Simulation summary

Formula & Symmetry & System & measured & Functional & Remark & Result \\
\hline
SnGe3Si & Imm2 & - & - & PET-OMAD-S (machine-learned potential) & - & θD^el 285.6 K \\
Ag2HgSiS3Te & No. 8 & - & - & HSE06 & - & volume per atom 24.6 Å³ per atom \\
LaFe2Ga2 & No. 139 & - & - & HSE06 & - & magnetic moment per atom 1.18 Bohr magnetons per atom \\
GaAl2BP4 & No. 38 & - & - & PBEsol & - & volume per atom 18.0 Å³ per atom \\
strontium aluminate & No. 227 & - & - & r²SCAN & - & ρ_calc 4.209 g/cm³; mean nearest-neighbour distance 2.015 angstrom; lattice parameter a 8.657 angstrom; mean distance between the aluminum site and the 6 closest atoms 1.979 angstrom \\
MgY2In & No. 71 & - & - & HSE06 & - & volume per atom 26.5 Å³ per atom \\
VAu3 & No. 123 & lattice parameters set to NbAu3 values & - & PBEsol & - & density of electronic states g(E) within roughly 0.2 eV on either side of the Fermi level 0.915 states/eV per atom; mean Fermi velocity ⟨vF⟩ 3.745 10⁵ m/s; isotropically averaged Drude plasma energy 5.366 eV; intraband plasma energy for polarisation parallel to the basal plane 5.871 eV; Drude plasma frequency for light polarized along c 4.177 eV; (ρλ)_avg over directions 8.383 10⁻¹⁶ Ω m² \\
AlBP2 & No. 156 & at a pressure of 1.5 GPa & - & PET-OMAD-S (machine-learned potential) & - & volume per atom 15.5 Å³ per atom \\
TlGeSbI6 & No. 149 & - & - & r²SCAN+SOC & - & volume per atom 43.6 Å³ per atom \\
Hf2AlN3 & No. 71 & - & - & PET-OMat-S (machine-learned potential) & - & volume per atom 10.8 Å³ per atom \\
Cd3PbSTe3 & No. 156 & - & - & r²SCAN & - & ρ_calc 5.681 g/cm³; mean nearest-neighbour distance 2.767 angstrom; lattice parameter a 4.518 angstrom; lattice parameter c 15.87 angstrom; mean distance between the lead site and the 4 closest atoms 3.144 angstrom \\
MnCo4Al2In & No. 47 & - & - & AM05 & - & density of electronic states g(E) within roughly 0.2 eV on either side of the Fermi level 0.568 states/eV per atom; spin polarization near EF 49.20 %; largest local magnetic moment (spin contribution) 2.728 μB \\
BaSr3Au4Sb4 & No. 12 & - & - & r²SCAN+SOC & doubtful: it includes the strain energy of another functional's geometry & E_form -1.03 eV per atom \\
epsilon-Ag3Sn & - & -0.75% uniaxial deformation along [010] & unstrained Ag3Sn (Pmmn): band gap = 0 eV (a metal, no gap) & HISS & - & calculated band gap 0.00 eV \\
Pt2AgAu & P2/m & +2% biaxial strain in the (001) plane, other dimensions held & - & WC & - & calculated band gap 0.00 eV \\
SbAsN6 & No. 146 & - & - & r²SCAN+D4 & - & lowest optical phonon frequency at Γ (imaginary shown as negative) 133.5 cm^-1 \\
ZrSe2Cl2 & No. 12 & - & - & r²SCAN+D3(BJ) & - & volume per atom 24.9 Å³ per atom \\
L21 HfCu2Al & - & - & - & PBEsol & - & electrical resistivity at 300 K 13.4 uOhm cm \\
CaAl2Te4 & No. 125 & biaxially strained by -1% in the (001) plane & - & HSE06 & - & calculated Eg^dir 2.131 eV \\
MoO2Br2 & Cc & - & - & rVV10 & - & lowest optical phonon frequency at Γ (imaginary shown as negative) 49.10 cm^-1 \\
SrPt2ZnAl & I-4m2 & - & - & r²SCAN & - & ρ_calc 9.596 g/cm³; mean nearest-neighbour distance 2.687 angstrom; lattice parameter a 4.190 angstrom; lattice parameter c 11.24 angstrom; mean distance between the zinc site and the 4 closest atoms 2.543 angstrom \\
YCuS2 & No. 113 & - & - & PET-OMAD-S (machine-learned potential) & - & Hill-averaged shear modulus GH 30.50 GPa; aggregate Young's modulus Y (VRH) 81.38 GPa; elastic modulus C11 119.1 GPa; elastic modulus C12 72.11 GPa; elastic modulus C13 62.13 GPa; elastic modulus C33 108.6 GPa \\
ScAgSe2 & No. 164 & at a pressure of 2 GPa & - & PBEsol & - & calculated band gap 0.30 eV \\
cobalt & No. 223 & - & Co (Fm-3m): volume = 11.13 Å³/atom (291 K, diffraction) & HSE06 & - & volume per atom 11.8 Å³ per atom \\
Ga4Se3S & No. 186 & biaxially strained by -2.4% in the (0001) plane & - & r²SCAN+D3(BJ) & - & E_strain 11.87 meV/atom; mean biaxial stress (tension positive) -3.471 GPa \\
YCo2Ag & P4/mmm & - & - & HSE06 & - & density of electronic states g(E) within roughly 0.2 eV on either side of the Fermi level 0.398 states/eV per atom; spin polarization near EF -47.58 %; largest local magnetic moment (spin contribution) 1.610 μB \\
Pd2Au2Sn & No. 139 & - & - & BEEF-vdW & - & E_form -0.26 eV per atom \\
TlPN2 & No. 227 & - & - & rVV10 & doubtful & directionally averaged hole effective mass (harmonic mean) 0.775 m_0 \\
GaSeBr & P21/m & - & - & r²SCAN+D3(BJ) & - & average distance from the Br site to its first coordination shell 2.277 angstrom \\
ScTiNO2 & No. 24 & - & - & MACE-MPA-0+D3(BJ) (machine-learned potential) & without LO-TO splitting & maximum zone-center phonon frequency (no LO-TO splitting) 817 cm^-1 \\
V5WN6 & No. 189 & - & - & r²SCAN & - & E_form -1.25 eV per atom \\
RuSn2 & No. 140 & +2% (110) biaxial strain, out-of-plane dimension fixed & - & r²SCAN & without LO-TO splitting & maximum zone-center phonon frequency (no LO-TO splitting) 206 cm^-1 \\